SCAN predicts that alpha-GaN ((11-20) plane strained biaxially by +1.5%) has a mean atomic volume of 11.6 Å³/atom. Measurements on unstrained GaN (P63mc) find a volume of 11.52 Å³/atom (diffraction). DFT (PBE) predicts that Fe2NiB (Pnma) has a mean atomic volume of 9.7 Å³/atom. MACE-MPA-0+D3(BJ) (machine-learned potential) gives Ga₂In₄P₃Sb₃ (#8) ((001) plane strained biaxially by +1.6%) a mean atomic volume of 28.2 Å³/atom. PET-OMat-S (machine-learned potential) gives V₃CrO₆ (#146) a mean atomic volume of 10.6 Å³/atom. SevenNet-0 (machine-learned potential) predicts that VNbO4 (Cmmm) has a mean atomic volume of 11.7 Å³/atom. PBE+D3(BJ) predicts that Pt₃ZrS₆Se₂ (#156) has a mean atomic volume of 19.2 Å³/atom. DFT (PBE) gives Ru₃Mo (#187) a mean atomic volume of 14.2 Å³/atom. DFT-LDA gives WP (#187) a mean atomic volume of 14.0 Å³/atom. In experiments on WP (Pnma), the volume is 14.39 Å³/atom (diffraction). DFT (PBEsol) predicts that SnReTe4 (P2/m) has a mean atomic volume of 27.2 Å³/atom. PET-OMat-S (machine-learned potential) predicts that AlTi₃HfN₃ (#164) (uniaxial [0001] strain of +3.6%) has a mean atomic volume of 12.2 Å³/atom. PBE+D3(BJ) predicts that LuTe (F-43m) has a mean atomic volume of 36.7 Å³/atom. Experiment gives LuTe (Fm-3m) a volume of 26.48 Å³/atom (diffraction). r2SCAN meta-GGA gives Sn₃Si₇ (#160) ((0001) plane strained biaxially by -1.6%) a mean atomic volume of 23.7 Å³/atom. DFT (PBEsol) predicts that VTaC2 (P4/mmm) has a mean atomic volume of 10.0 Å³/atom. revTPSS gives Cd₄Te₃Se (#215) a mean atomic volume of 33.7 Å³/atom. SevenNet-0 (machine-learned potential) predicts that Zn₃HgCdS₅ (#160) has a mean atomic volume of 22.7 Å³/atom. DFT (PBEsol) gives NbTaLiNaO₆ (#146) a mean atomic volume of 11.3 Å³/atom. DFT (PBE) gives In2TeS (Ima2) (at 1 GPa) a mean atomic volume of 29.4 Å³/atom. DFT (PBE) predicts that Fe2Al5Ge5 (Cmcm) has a mean atomic volume of 16.1 Å³/atom. PBE+D3(BJ) gives simple cubic Sb (under 1 GPa pressure) a mean atomic volume of 28.0 Å³/atom. In experiments on Sb (Pm-3m) at ambient pressure, the volume is 31.55 Å³/atom (diffraction). DFT (PBE) predicts that Li₈SiGeO₈ (#38) (uniaxial [010] strain of +1%) has a mean atomic volume of 9.6 Å³/atom. DFT (PBE) predicts that MnVO3 (R-3) (at 6 GPa) has a mean atomic volume of 10.0 Å³/atom. DFT (PBEsol) gives AuLi₂Ge (#216) (uniaxial [001] strain of +0.8%) a mean atomic volume of 14.5 Å³/atom. In the lab, unstrained AuLi2Ge (F-43m) shows a volume of 14.68 Å³/atom (diffraction). rev-vdW-DF2 predicts that ZrSSe (#12) has a mean atomic volume of 24.1 Å³/atom. DFT (PBE) gives TaLaO₄ (#115) a mean atomic volume of 12.8 Å³/atom. In the lab, TaLaO4 (Cmc21) shows a volume of 13.61 Å³/atom (diffraction).